tetragonal TeSeO$_4$ (P4$_2$/m, tetragonal) | HSE06+D3 | heat of formation: -0.81 eV atom⁻¹
rhombohedral Ba$_3$W$_2$O$_9$ (R$\bar{3}$c, rhombohedral) | r2SCAN | static dielectric constant: 17.6
La3Pt4 (R-3) | isotropic Eliashberg theory in r2SCAN | T$_c$ obtained from the isotropic Eliashberg equations with the r²SCAN functional: 0.4 K [measured: superconducting temperature 0.51 K (at the onset of shielding, by AC susceptibility, on a polycrystal)]
monoclinic ZnSi$_3$ON$_4$ (C2/m, monoclinic) | r2SCAN | average volume per atom: 11.2 Å3/atom